First-principles data

Task: estimate the HSE result for corundum-type indium oxide (sheared by +6.75% between the [1-100] and [11-20] axes) (remark: doubtful).
Answer: directional harmonic mean hole mass ⟨1/mh*⟩⁻¹ 1.516 m_e

Q: What does r2SCAN+D3(BJ) give for C6Cl8O4 [P-1, No. 2] (remark: doubtful)?
A: The directional harmonic mean hole mass ⟨1/mh*⟩⁻¹ is 6.394 m_e.

Task: estimate the revTPSS result for SnZnNa2Se4 [I-42m, No. 121] (at p = 4 GPa).
Answer: directional harmonic mean hole mass ⟨1/mh*⟩⁻¹ 0.540 m_e

Task: estimate the rev-vdW-DF2 result for α-tin selenide (sheared by +4.5% between the [100] and [001] axes).
Answer: directional harmonic mean hole mass ⟨1/mh*⟩⁻¹ 0.257 m_e, E(ε) − E(0) 2.432 meV per atom and tangential stress 0.625 GPa
In experiments on unstrained SnSe (Pnma), the hole mass is 0.35 m_e (photoemission).

Q: What does r2SCAN+D3(BJ) give for selenium [C2/c, No. 15] (remark: doubtful: the cell may not be fully relaxed)?
A: The directional harmonic mean hole mass ⟨1/mh*⟩⁻¹ is 1.541 m_e.
As measured, Se (trigonal, P3121) has a hole mass of 1.4 m_e (density-of-states).

Q: What does rVV10 give for urea (CH4N2O) [P-421m]?
A: The directional harmonic mean hole mass ⟨1/mh*⟩⁻¹ is 4.758 m_e.

Q: What does WC give for ordered AlP0.125As0.625Sb0.25 [R3m, No. 160]?
A: The directional harmonic mean hole mass ⟨1/mh*⟩⁻¹ is 0.277 m_e.

Task: estimate the r²SCAN result for C6H6S6 [P21/c, No. 14] (at p = 6 GPa) (remark: doubtful).
Answer: directional harmonic mean hole mass ⟨1/mh*⟩⁻¹ 1.834 m_e

Q: What does vdW-DF2 give for C10H18Br2N4S2Sn [P-1, No. 2] (under uniaxial strain of +2.4% in the [010] direction, other dimensions fixed) (remark: doubtful: the cells may differ in a second way, such as a distortion that only some of them made, so their differences needn't come from the stated change)?
A: The directional harmonic mean hole mass ⟨1/mh*⟩⁻¹ is 4.217 m_e.

Task: estimate the WC result for CsGaTe2 [Ama2].
Answer: directional harmonic mean hole mass ⟨1/mh*⟩⁻¹ 0.994 m_e

Task: estimate the GGA-PBEsol result for InAu2LaO4 [C2/m, No. 12] (remark: doubtful).
Answer: directional harmonic mean hole mass ⟨1/mh*⟩⁻¹ 2.702 m_e

Q: What does HSE give for Ga6NP4As [P3m1] (remark: doubtful: the gap is so narrow that the bands may be inverted)?
A: The directional harmonic mean hole mass ⟨1/mh*⟩⁻¹ is 0.187 m_e.

Q: What does GGA-PBEsol give for SbNO [Cc]?
A: The directional harmonic mean hole mass ⟨1/mh*⟩⁻¹ is 2.475 m_e, the Voigt–Reuss–Hill shear modulus is 9.16 GPa, the E_VRH is 23.71 GPa, the Poisson's ratio from the Hill-averaged bulk and shear moduli is 0.294 and the longitudinal sound velocity vl (polycrystalline) is 2.741 km/s.

Q: What does r²SCAN give for Li2HAsS4 [P1, No. 1] (in the Li2HPS4 lattice)?
A: The directional harmonic mean hole mass ⟨1/mh*⟩⁻¹ is 1.483 m_e.

Q: What does r2SCAN+D3(BJ) give for alpha-arsenic telluride [C2/m, No. 12] ([001] axis strained uniaxially by +3%) (remark: doubtful)?
A: The directional harmonic mean hole mass ⟨1/mh*⟩⁻¹ is 0.450 m_e.
Experimentally, unstrained As2Te3 (C2/m) has a hole mass of 0.5 m_e.

Task: estimate the GGA-PBEsol result for Ruddlesden-Popper strontium orthotitanate ([110] axis strained uniaxially by +3%) (remark: doubtful).
Answer: directional harmonic mean hole mass ⟨1/mh*⟩⁻¹ 1.512 m_e

Q: What does BLYP give for La2Te2HF [P-6m2, No. 187]?
A: The directional harmonic mean hole mass ⟨1/mh*⟩⁻¹ is 0.712 m_e, the Voigt–Reuss–Hill shear modulus is 33.55 GPa, the E_VRH is 84.12 GPa, the stiffness matrix element C11 is 104.3 GPa and the stiffness matrix element C12 is 42.57 GPa.

Q: What does TASK give for RbKC2O2 [Cmcm] (-1.5% uniaxial strain along [010]) (remark: doubtful)?
A: The directional harmonic mean hole mass ⟨1/mh*⟩⁻¹ is 3.219 m_e.

Task: estimate the PBEsol+D3(BJ)+SOC result for silicon ditelluride [I4/mcm, No. 140] (remark: doubtful: the gap is so narrow that the bands may be inverted).
Answer: directional harmonic mean hole mass ⟨1/mh*⟩⁻¹ 1.452 m_e

Q: What does GGA-PBEsol give for YRhH6 [R-3m]?
A: The directional harmonic mean hole mass ⟨1/mh*⟩⁻¹ is 0.222 m_e.

Task: estimate the AM05 result for cubic double perovskite barium zinc tungstate (in the Sr2ZnWO6 lattice) (remark: doubtful).
Answer: directional harmonic mean hole mass ⟨1/mh*⟩⁻¹ 0.753 m_e

Task: estimate the GGA-PBEsol result for C10H8I2N2Pt [C2/c, No. 15].
Answer: directional harmonic mean hole mass ⟨1/mh*⟩⁻¹ 2.797 m_e

Task: estimate the MS1 result for TiBa2GeO6 [P4/mmm, No. 123] (remark: doubtful).
Answer: directional harmonic mean hole mass ⟨1/mh*⟩⁻¹ 1.164 m_e

Task: estimate the GGA-PBEsol result for C12H30I4N2 [C2/m, No. 12] (at p = 3 GPa) (remark: doubtful: the cell isn't fully relaxed).
Answer: directional harmonic mean hole mass ⟨1/mh*⟩⁻¹ 3.229 m_e